Simulation summary

We ran DFT-PBEsol on orthorhombic LiSi2N3 [Cmc21] and found that its computed lowest direct band-gap energy E_dir is 5.555 eV.
We ran DFT-PBE on rutile (titanium dioxide) and found that its computed lowest direct band-gap energy E_dir is 1.860 eV. Measurements on it find a smallest direct gap of 3.2 eV (rutile).
When WMo3Se2Te6 [Pm] is calculated with rev-vdW-DF2, the computed lowest direct band-gap energy E_dir is 0.842 eV.
When orthorhombic hafnium tin oxide (HfSnO4) [Cmmm] is calculated with SCAN, the computed lowest direct band-gap energy E_dir is 2.900 eV.
We ran GW (G₀W₀@PBE) on PbSnO3 [Amm2] and found that its computed lowest direct band-gap energy E_dir is 2.912 eV. In the lab, PbSnO3 (Fd-3m) shows a band gap of 2.8 eV (powder, UV-vis diffuse reflectance).
We ran HSE06@PBE on MgZn5O6 [Cm] (-3% uniaxial strain along [100], other dimensions held) and found that its computed lowest direct band-gap energy E_dir is 3.021 eV.
We ran GW (G₀W₀@PBEsol) on 3C-silicon carbide (4 GPa) and found that its computed lowest direct band-gap energy E_dir is 5.618 eV. Experimentally, SiC (cubic, F-43m) at ambient pressure has a smallest direct gap of 6.0 eV (300 K).
When tetragonal cesium zinc chloride (Cs3ZnCl5) [I4/mcm] (ε_[100] = +1.5%, uniaxial) is calculated with HSE06@PBE, the computed lowest direct band-gap energy E_dir is 5.848 eV.
When In2TeSe [R3m] is calculated with PBEsol0, the computed lowest direct band-gap energy E_dir is 0.923 eV.
We ran HSE06@PBE on orthorhombic cesium lead magnesium bromide (Cs2PbMgBr6) [Pmm2] and found that its computed lowest direct band-gap energy E_dir is 2.571 eV.
We ran HSE03 on orthorhombic titanium orthosilicate (TiSiO4) [Cmmm] and found that its computed lowest direct band-gap energy E_dir is 2.431 eV.
When orthorhombic Ga2AlB3N6 [Amm2] (1.5 GPa) is calculated with HSE06@PBE, the computed lowest direct band-gap energy E_dir is 3.578 eV.